Calculated properties

DFT-PBEsol gives tetragonal Nb₄Sn₃ (I4/mmm) a volume of 19 Å³ per atom.
DFT-PBEsol predicts that Pd3Fe (P63/mmc) has a computed band gap of 0.0 eV. Experimentally, Pd3Fe (Pm-3m) has a band gap of 0 eV (a metal, no gap).
DFT-r2SCAN gives cubic FeIrPtGa (F4̄3m) a density of states within about 0.2 eV of the Fermi level of 0.752 states/eV per atom, a mean Fermi velocity of 2.887 10⁵ m/s, a spin polarisation near the Fermi level of -49.05 % and a largest spin moment on one atom of 3.333 μB.
PBEsol+U gives monoclinic AgMnInTe₃ (Cm) (parallel spins) a magnetic moment of 0.8 μB per atom.
BEEF-vdW gives tetragonal Ti₄FeCo₃ (I4/mmm) (42% unlike-species pairs, I4/mmm ordering) (remark: doubtful: it includes the strain energy of another functional's geometry) an energy relative to the P4/mmm order of 0.267 meV/atom.
optB88-vdW gives orthorhombic LiAgIn₂Se₄ (Ama2) (remark: doubtful: it includes the strain energy of another functional's geometry) a formation energy of -0.6 eV per atom.
PET-MAD-S 1.6 (machine-learned potential) predicts that TiNb3CN3 (P3m1) (-1.2% uniaxial strain along [11-20]) has a volume of 11 Å³ per atom.
RPA@r2SCAN predicts that tetragonal Li₃Mg (I4/mmm) has a formation energy of 0.0 eV per atom.
MACE-MPA-0 (machine-learned potential) gives hcp Ni ((101̄0)-plane biaxial strain: -3%) (remark: without LO-TO splitting) a highest zone-center phonon of 322 cm⁻¹.
DFT (LDA) gives cubic BaB₆ (Pm3̄m) a formation energy of -0.4 eV per atom. Measurements on it find a formation enthalpy of -79.6 kcal/mol, or -0.493 eV/atom (298 K).
PBEsol+DMFT gives tetragonal Ti₂Cu₂GeSiSb₂ (P4̄m2) a largest lasting moment of a d shell in the paramagnet of 0.057 μB, a largest instantaneous moment of a d shell of 1.638 μB and a mass enhancement of the quasiparticles of 1.097.
DFT-HSE06 gives ZnTl3AsSe4 (P1) (on the lattice of ZnIn3AsSe4) a mean distance to the nearest neighbour of 2.544 Å and a mean distance from the Tl site to its 4 nearest neighbours of 2.665 Å.
DFT-PBEsol gives orthorhombic BaGe₆ (Cmcm) a volume of 23 Å³ per atom. Experiment gives BaGe6 (Cmcm) a volume of 22.73 Å³/atom (293 K, diffraction).
MACE-MPA-0+D3(BJ) (machine-learned potential) predicts that Mo2S2SeTe (P3m1) (-3% biaxial strain in the (0001) plane) has an energy relative to the unstrained cell of 28.16 meV/atom and a mean in-plane stress, positive in tension of -8.040 GPa.
DFT-HSE06 predicts that monoclinic Cd₃Zn₂STe₄ (Cm) (P = 2 GPa) has a lattice constant a of 14.46 Å, a lattice constant b of 4.360 Å, a lattice constant c of 10.68 Å, a density of 5.719 g/cm³, a mean distance to the nearest neighbour of 2.583 Å and a shortest distance from Te to its first shell of neighbours of 2.626 Å.
DFT-HSE06 predicts that SrPbSn2O6 (I-42m) (+3% biaxial strain in the (100) plane) has a computed smallest direct gap of 3.224 eV, a median energy of the optical transitions of 8.663 eV and a mean in-plane stress, positive in tension of 8.102 GPa.